Calculated properties

Q: What does CAM-B3LYP give for Pb_Tl (site 1 of 2) in monoclinic CsI₄RbTl₂ in P2/m (1 in every 8 substituted) (remark: doubtful)?
A: The computed max. energy gap near EF is 3.817 eV.

Task: estimate the HISS result for V_Mg⁰ in monoclinic HfMgO₆Y₂ in P2₁/c (40-atom supercell).
Answer: computed max. energy gap near EF 5.744 eV, computed E_LUMO − E_HOMO 0.410 eV, cell spin magnetic moment 2 μB and largest single-site spin moment (m_max) 0.440 μB

Q: What does vdW-DF3-opt1 give for a neutral Cd vacancy (site 3 of 3) in Cd3ZnSe4 in Pm (32-atom cell)?
A: The computed max. energy gap near EF is 0.716 eV and the computed E_LUMO − E_HOMO is 0.000 eV.

Experiment gives undoped AuI4O12Rb (C2) a band gap of 2.5 eV.
Q: What does r2SCAN give for Au_I⁰ (site 1 of 2) in monoclinic AuI₄O₁₂Rb in C2 (36-atom supercell)?
A: The computed max. energy gap near EF is 1.226 eV and the computed E_LUMO − E_HOMO is 1.226 eV.

In experiments on Y2O3 (Ia-3), the band gap is 5.6 eV (approximate).
Q: What does optB86b-vdW+U give for A-type Y2O3 in P-3m1?
A: The computed max. energy gap near EF is 4.199 eV and the computed E_LUMO − E_HOMO is 4.199 eV.

Task: estimate the r2SCAN result for Ag substituting for Ca in Ca2Ta2O7 in Fd-3m (1 in 8).
Answer: computed max. energy gap near EF 2.126 eV and computed E_LUMO − E_HOMO 0.581 eV

When undoped BaTiO3 (tetragonal, P4mm) is measured, the band gap is 3.2 eV (approximate).
Task: estimate the HSE06 result for W substituting for Ti in tetragonal BaTiO3 in P4mm (1 in 8).
Answer: computed max. energy gap near EF 2.904 eV and computed E_LUMO − E_HOMO 0.000 eV

Q: What does HSE06 give for ScAg2GaS4 in I-4?
A: The computed max. energy gap near EF is 2.987 eV and the computed E_LUMO − E_HOMO is 2.987 eV.

Q: What does rVV10 give for trigonal HfS₈TiZr₂ in P3m1?
A: The computed max. energy gap near EF is 0.403 eV and the computed E_LUMO − E_HOMO is 0.403 eV.

Q: What does r2SCAN give for Rb substituting for K in KNbO3 in Fd-3m (1 in 8)?
A: The computed max. energy gap near EF is 3.580 eV and the computed E_LUMO − E_HOMO is 3.580 eV.

In the lab, BP (F-43m) shows a band gap of 2.0 eV (298 K).
Q: What does LDA give for wurtzite BP in P63mc?
A: The computed max. energy gap near EF is 1.004 eV and the computed E_LUMO − E_HOMO is 1.004 eV.

Q: What does HSE06 give for a neutral Cd vacancy in LiCd2GaS4 in I-42m (32-atom cell)?
A: The computed max. energy gap near EF is 2.324 eV, the computed E_LUMO − E_HOMO is 0.000 eV, the cell spin magnetic moment is 2 μB and the largest single-site spin moment (m_max) is 0.289 μB.

Task: estimate the HSE06+D3(BJ) result for V_La⁰ in rhombohedral Cl₂HLa in R3m (28-atom supercell) (remark: doubtful).
Answer: computed max. energy gap near EF 2.723 eV

As measured, GeSe2 (amorphous) has an optical gap of 2.2 eV (optical absorption).
Q: What does sX-LDA give for tetragonal germanium diselenide in I-42d?
A: The computed max. energy gap near EF is 2.220 eV and the computed E_LUMO − E_HOMO is 2.220 eV.

Task: estimate the HSE06 result for In substituting for Sn (site 2 of 2) in Ca9Sn3O2 in P-3m1 (1 in 6) (remark: doubtful: the moment doesn't fit the electron count, so bands are partly filled on this k-mesh).
Answer: computed max. energy gap near EF 0.262 eV, computed E_LUMO − E_HOMO 0.000 eV, cell spin magnetic moment 0.500 μB and largest single-site spin moment (m_max) 0.051 μB

Task: estimate the r2SCAN result for V_In⁰ (site 3 of 3) in orthorhombic GaIn₅P₆ in C222 (24-atom supercell).
Answer: computed max. energy gap near EF 1.023 eV and computed E_LUMO − E_HOMO 0.000 eV

Task: estimate the HSE06 result for Ca_Y in monoclinic N₃WY in P2₁/m (1 in every 8 substituted) (remark: doubtful: the k-mesh, or the interpolation on it, may be too coarse).
Answer: computed max. energy gap near EF 2.480 eV

Q: What does v2-sregTM give for Ga substituting for Si (site 1 of 4) in PbSi2C3 in P3m1 (1 in 12)?
A: The computed max. energy gap near EF is 0.288 eV and the computed E_LUMO − E_HOMO is 0.000 eV.

Q: What does HSE06 give for Se_Br (6-fold site) in bromide of Millon's base (Hg₂NBr) (1 in every 8 substituted)?
A: The computed max. energy gap near EF is 1.188 eV, the computed E_LUMO − E_HOMO is 1.188 eV, the cell spin magnetic moment is 1 μB and the largest single-site spin moment (m_max) is 0.862 μB.

Task: estimate the HSEsol result for a neutral Cu interstitial in In2MnZr2S6 in C2/m (33-atom cell) (remark: not the ground state).
Answer: computed max. energy gap near EF 0.809 eV, computed E_LUMO − E_HOMO 0.000 eV, cell spin magnetic moment 14 μB and largest single-site spin moment (m_max) 4.500 μB

Task: estimate the rVV10 result for Cuᵢ⁰ in monoclinic barium diselenite in C2/c (32-atom supercell) (remark: doubtful).
Answer: computed max. energy gap near EF 0.773 eV

Experimentally, undoped SiSe2 (phase not stated) has a band gap of 2.4 eV.
Q: What does r2SCANh give for Be substituting for Si in orthorhombic SiSe2 in Ibam (1 in 12)?
A: The computed max. energy gap near EF is 2.308 eV.

Task: estimate the PBEsol result for a neutral S vacancy in a sheet of AlSCl (36-atom cell).
Answer: computed max. energy gap near EF 2.525 eV and computed E_LUMO − E_HOMO 2.525 eV

Task: estimate the PBEsol result for P substituting for O (site 6 of 7) in Zn2SeMoO7 in P21 (1 in 28) (remark: doubtful).
Answer: computed max. energy gap near EF 1.458 eV